First-principles data

At the DFT (PBEsol) level, NbCr2Si in Ama2, #40 shows a density of 7.253 g/cm³, a mean distance to the nearest neighbour of 2.386 Å, a lattice constant a of 4.688 Å, a lattice constant b of 6.631 Å, a lattice constant c of 6.628 Å and a mean distance from the Cr site to its 14 nearest neighbours of 2.720 Å.
According to SevenNet-0 (machine-learned potential), BaSnSeTe in Pmm2, #25 has an energy of formation of -1.14 eV per atom.
According to r2SCAN meta-GGA, Cu2SiS3 in Imm2, #44 has a volume of 17.4 Å³ per atom.
At the MACE-MPA-0 (machine-learned potential) level, RbPS2 in Cc, #9 shows an energy of formation of -0.67 eV per atom.
At the MACE-MPA-0 (machine-learned potential) level, Cs3RbPd2H8 in P-4 shows a shear modulus (Hill average) of 6.09 GPa, a Young's modulus (Hill average) of 16.23 GPa, a highest zone-centre vibration of the computed cell of 1854 cm⁻¹, an energy of mixing from Cs2PdH4 and Rb2PdH4 in the P42/mnm structure of 3.459 meV/atom, a Poisson's ratio (Hill average) of 0.332 and a longitudinal speed of sound in a polycrystal of 2.631 km/s.
According to SevenNet-0 (machine-learned potential), HfTiRu2 in Fm-3m (-1.2% biaxial strain in the (001) plane) has an energy relative to the unstrained cell of 2.701 meV/atom and a mean in-plane stress, positive in tension of -2.251 GPa.
According to rVV10, ordered HfTeSe0.5S3.5 in P1, #1 has a volume of 24.6 Å³ per atom.
At the HSE06 hybrid DFT level, BaSrAsSbO6 in Cm, #8 shows a volume of 14.1 Å³ per atom.
According to r2SCAN+rVV10, CsKCd2SPo2 in Cm, #8 has a volume of 36.1 Å³ per atom.
At the TPSS level, Ni3Sb in Pm-3m, #221 shows a volume of 12.6 Å³ per atom. In experiments on Ni3Sb (Pmmn), the volume is 13.02 Å³/atom (diffraction).
According to r2SCAN+SOC, ordered Ga0.5Al1.5PBi in R3m, #160 (+0.75% biaxial strain in the (0001) plane) has a volume of 26.2 Å³ per atom.
According to rVV10, CdGa2HfO6 in P-3m1 has a mean electron mass of 0.27 electron masses.
At the DFT-LDA level, LiNO2 in Imm2 shows a volume of 9.4 Å³ per atom.
At the rVV10 level, TaWSe3S in Pm (+1.5% biaxial strain in the (001) plane, other dimensions held) shows a lowest optical phonon at the zone centre (negative if imaginary) of 63.39 cm⁻¹.
According to HSE06 hybrid DFT, In3Zn2Sn in P4/mmm (on the lattice of Mg3Zn2Sn) has a computed band gap of 0.00 eV.
According to r2SCAN meta-GGA, MgZnS2 in Pmc21 has a static permittivity of 7.4.
At the PET-OMat-S (machine-learned potential) level, Zr3MoN4 in Pmm2, #25 shows a volume of 11.5 Å³ per atom.
According to MACE-MPA-0 (machine-learned potential), NbMo2Pt in P42/mmc, #131 has an elastic constant C44 of 47.03 GPa, a Poisson's ratio (Hill average) of 0.359, a longitudinal speed of sound in a polycrystal of 5.122 km/s, a transverse speed of sound in a polycrystal of 2.403 km/s and an elastic Debye temperature of 318.5 K.
According to DFT (PBEsol), V3Al in P4/mmm, #123 has a density of states within about 0.4 eV of the Fermi level of 0.862 states/eV per atom.
At the r2SCAN meta-GGA level, ordered Mg0.5Hg0.5GeAs2 in I-4, #82 (remark: without LO-TO splitting) shows a top optical phonon of 296 cm⁻¹.
According to DFT (PBEsol), B2Ga2Al3P7 in R3m, #160 has a bulk modulus of 97 GPa.
According to PET-OMat-S (machine-learned potential), Ti6N in P-31m, #162 (+1.5% biaxial strain in the (0001) plane, other dimensions held) has a lowest optical phonon at the zone centre (negative if imaginary) of 162.3 cm⁻¹.
According to vdW-DF2, Zr3Ti3CoSe2 in P-62m, #189 has a volume of 18.7 Å³ per atom.
According to DFT (PBEsol), Be4TeO3 in Amm2, #38 has a volume of 10.3 Å³ per atom.
According to r2SCAN meta-GGA, Sr2Sc2O5 in C2/m, #12 (on the lattice of Ba2Sc2O5) has a static permittivity of 22.3.
At the DFT (PBEsol) level, PdF4 in Fdd2 shows a volume of 12.8 Å³ per atom. In experiments on it, the volume is 12.57 Å³/atom (diffraction).
According to r2SCAN+rVV10, GeSb4Se7 in P-3m1, #164 (+3% shear strain between [1-100] and [0001]) has an energy relative to the unstrained cell of 1.821 meV/atom and a shear stress of 0.769 GPa.
According to DFT (PBEsol), MgSiF6 in Fm-3m has a lowest optical phonon at the zone centre (negative if imaginary) of -47.49 cm⁻¹, a mean electronic relative permittivity of 1.855, a long-wavelength refractive index (mean over directions) of 1.362 and a birefringence (extraordinary less ordinary index) of 0.000.
According to r2SCAN+rVV10, GeSb4STe6 in P-3m1, #164 has a lowest optical phonon at the zone centre (negative if imaginary) of 14.05 cm⁻¹.
According to PET-OMat-S (machine-learned potential), TiP-type MoC (at 8 GPa) has a lowest optical phonon at the zone centre (negative if imaginary) of 126.0 cm⁻¹.
At the PET-OMat-S (machine-learned potential) level, B2 NiMn in Pm-3m, #221 (+3% uniaxial strain along [001]) (remark: without LO-TO splitting) shows a top optical phonon of 245 cm⁻¹.
At the r2SCAN meta-GGA level, Zr3Sc3Ru2Pd4 in I4/mmm, #139 shows an elastic constant C33 of 194.1 GPa, an elastic constant C44 of 51.71 GPa, a Poisson's ratio (Hill average) of 0.348, a longitudinal speed of sound in a polycrystal of 5.114 km/s, a transverse speed of sound in a polycrystal of 2.468 km/s and an elastic Debye temperature of 316.6 K.